ordered MoSe₀.₅Te₁.₅, atomically thin sheet, uniaxially strained by +0.5% along a shortest lattice vector by HSE06 (remark: doubtful) → EA 3.85 eV
B2 NiAl (Pm-3m), +0.5% biaxial strain in the (001) plane by MEAM (force field) → total energy per atom referenced to zero strain 0.236 meV atom⁻¹, average in-plane stress (tensile positive) 0.569 GPa
trigonal ReMoS₃Se (No. 156), uniaxial strain ε = +3% along [11̄00] by PBE+D3(BJ) → cell parameter a 3.206 angstrom, c-axis lattice parameter 12.20 angstrom, mass density 7.104 g/cm^3, ⟨d_NN⟩ 2.415 angstrom, d_min(Re–first shell) 2.360 angstrom, longest Re–X distance (X = first-shell neighbor) 2.588 angstrom
orthorhombic Ga₂InSb₃ (No. 44) by PET-OMAD-S (machine-learned potential) → compression modulus 45 GPa
zinc-blende BP by LAK → calculated band-gap energy 1.79 eV; vs expt.: band gap 2.0 eV (300 K)
rhombohedral Al₃ScO₆ (No. 146) by PBEsol → electron effective mass m* 2.46 mₑ
GaAlN2 (P3m1) by LDA (remark: without LO-TO splitting) → highest phonon wavenumber at q = 0 (without LO–TO splitting) 716 1/cm
monoclinic ordered Sn₀.₅Ge₀.₄Si₀.₁ (No. 8), uniaxial strain ε = +1% along [010] by PBEsol → V/N 28.1 Å³/atom
trigonal ordered HfS₀.₅Se₁.₅ (No. 156) by PBE+D3(BJ) → V/N 23.5 Å³/atom
tetragonal Ni₆CoMn (No. 123) by MACE-MPA-0 (machine-learned potential) → C44 127.9 GPa, Voigt-Reuss-Hill Poisson ratio ν_VRH 0.280, speed of sound (longitudinal, polycrystalline) 6.171 km/s, transverse wave speed c_T in a polycrystalline solid 3.411 km/s, Debye temperature Θ_D from the average sound velocity 505.4 K
alpha-MoB2 (P6/mmm) by vdW-DF-cx → calculated band-gap energy 0.00 eV; vs expt.: band gap 0 eV (hexagonal, metallic, no gap)
AgCuBr2 (R-3m) by PBE (remark: doubtful: it includes the strain energy of another functional's geometry) → formation energy -0.24 eV atom⁻¹
MgZn4S5 (R3m), -3.6% uniaxial strain along [11-20], other dimensions held by r2SCAN → ⟨d_NN⟩ 2.318 angstrom, d_min(Zn–first shell) 2.309 angstrom, longest Zn–X distance (X = first-shell neighbor) 2.325 angstrom
AuBiO2 (P4mm) by PBE+D3 → electronic DOS g(E_F) 0.123 states/eV per atom
trigonal HgCdMgS₃ (No. 156) by r2SCAN+rVV10 (remark: without LO-TO splitting) → highest phonon wavenumber at q = 0 (without LO–TO splitting) 359 1/cm
MgRuO3 (R-3) by SevenNet-l3i5 (machine-learned potential) → compression modulus 154 GPa
hexagonal TlSe (No. 194) by PBE → V/N 34.1 Å³/atom; vs expt.: TlSe (I4/mcm): volume 28.02 Å³/atom (diffraction)
monoclinic RuCr₂NbCN (No. 6) by SevenNet-0 (machine-learned potential) (remark: doubtful: it relaxed to a cell whose proportions differ from the given one's by over 8%) → V/N 11.4 Å³/atom
trigonal ordered Cd₀.₅Zn₀.₅S₀.₇₅Se₀.₂₅ (No. 156) by Stillinger-Weber (force field) → compression modulus 75 GPa
triclinic TiZnLi₂H₈ (No. 2), 15 GPa by PBEsol → mass density 3.094 g/cm^3, ⟨d_NN⟩ 1.731 angstrom, d_min(Li–first shell) 1.747 angstrom, longest Li–X distance (X = first-shell neighbor) 2.000 angstrom, relative change in volume ΔV/V_0 -26.11 %
orthorhombic Rh₃OsB₈ (No. 38) by r2SCAN → density of states N(E) averaged over approximately E_F ± 0.4 eV 0.383 states/eV per atom
NaMg4LaAs4 (P2/m) by PBEsol → formation energy -0.83 eV atom⁻¹
monoclinic Ta₂FeBiO₈ (No. 8), uniaxial strain ε = +1% along [010] by PET-OMat-S (machine-learned potential) → V/N 13.1 Å³/atom
hexagonal B₂NP (No. 187), 1.5 GPa by rev-vdW-DF2 → calculated band-gap energy 0.47 eV